Computed values

crystal & symmetry & method & remark & result & lab value \\
\hline
tetragonal Au2Tm & I4/mmm, no. 139 & HSE06+D3 & - & a 3.597 angstrom; c lattice constant 8.825 angstrom & a = 3.648, c = 8.9 Å (MoSi2 type) \\
rhombohedral GeNa2S4Sr & R3c, no. 161 & r2SCAN0 & - & computed band gap 4.91 eV & band gap = 3.8 eV (powder, optical absorption edge) \\
GdFe3(BO3)4 & R32 & vdW-DF3-opt2 & in its own antiferromagnetic order & net magnetic moment μ 0.00 μB/atom & - \\
NiSnZr half-Heusler & - & HSE06+D3 & - & a 6.010 angstrom & a = 6.113 Å (high-resolution synchrotron powder diffraction) \\
trigonal Br2Fe & P-3m1, no. 164 & PBEsol+U & on the crystal relaxed again in that, with a U of 3.5 eV on Fe & total (electronic + ionic) dielectric constant 6.9 & - \\
NbRh3 & Pm-3m & B3LYP & - & a 3.903 angstrom & a = 3.865 Å (diffraction) \\
orthorhombic FO5PbSeV & Pbca, no. 61 & hybrid DFT (HSE06) & - & volume 14.9 Å³ per atom & volume = 14.46 Å³/atom (293 K, diffraction) \\
C15 ZrCr2 & Fd-3m & r2SCAN+D3 & - & volume 16.1 Å³ per atom & volume = 15.65 Å³/atom (diffraction) \\
tetragonal B4Tb & P4/mbm, no. 127 & r2SCAN+D4 & - & elastic stiffness constant C33 466 GPa; elastic stiffness constant C44 122 GPa; elastic stiffness constant C66 144 GPa & - \\
alpha-ClCs & - & r2SCAN+rVV10 & - & a 4.085 angstrom & a = 4.11 Å (ClCs type) \\
Cu2ZnSiS4 & Pmn21 & HSEsol & - & formation energy from the elements -0.73 eV per atom & - \\
orthorhombic Al2NiY & Cmcm, no. 63 & r2SCAN+D4 & - & volume 17.6 Å³ per atom & - \\